Calculated properties

We ran HSE06 on Li3CrMo2O6 (space group C2/m) (remark: not the ground state; doubtful) and found that its net spin moment is 0.08 μB per atom.
When D019 WCo3 ((10-10) biaxial strain, ε = -3%) is calculated with PBEsol, the average volume per atom is 10.7 Å^3/atom. When unstrained WCo3 (P63/mmc) is measured, the volume is 11.69 Å³/atom (diffraction).
We ran PET-OMat-S (machine-learned potential) on SrCdIn (space group C2/m) and found that its incompressibility is 33 GPa.
When Zr4Te3Se (space group C2) is calculated with optB86b-vdW (remark: doubtful: it includes the strain energy of another functional's geometry), the formation energy from the elements is -1.02 eV atom⁻¹.
We ran WC on B19 WIr (space group Pmma) (+1.5% biaxial strain in the (100) plane, other dimensions held) and found that its calculated Eg is 0.00 eV.
When Pt2IBr3 (space group P1) (-3% biaxial (001) strain at constant perpendicular cell length) is calculated with PBEsol, the strain energy per atom is 5.157 meV per atom and the mean in-plane normal stress in the tension-positive convention is -1.060 GPa.
We ran optB88-vdW on YAu2Ga3 (space group P6/mmm) and found that its near-Fermi-level density of states (DOS, window half-width ≈ 0.2 eV) is 0.307 states/eV per atom.
When ZnSnF6 (space group P312) is calculated with PBEsol, the average volume per atom is 12.8 Å^3/atom. In experiments on ZnSnF6 (R-3), the volume is 13.55 Å³/atom (diffraction).